At the HSE06 level, Li2SbAsTe4 (space group Cm) shows a computed smallest valence-to-conduction band separation at the same k-point of 1.14 eV.
According to HSE06, KGeI3 (space group Pna2_1) has a computed smallest valence-to-conduction band separation at the same k-point of 2.17 eV.
At the HSE06 level, Li2HfO3 (space group C2/c) shows a computed smallest valence-to-conduction band separation at the same k-point of 6.13 eV, a computed energy gap including spin-orbit interaction of 6.04 eV, a density ρ of 6.65 g/cm3 and a decomposition energy (negative if stable) of 5 meV atom⁻¹. In the lab, Li2HfO3 (Cc) shows a density of 6.54 g/cm³ (directly measured, not X-ray density).
At the HSE06 level, ScCuS2 (space group P3m1) shows a computed smallest valence-to-conduction band separation at the same k-point of 2.76 eV, a density ρ of 3.89 g/cm3 and a decomposition energy (negative if stable) of -27 meV atom⁻¹. When ScCuS2 (P3m1) is measured, the smallest direct gap is 2.3 eV (optical absorption).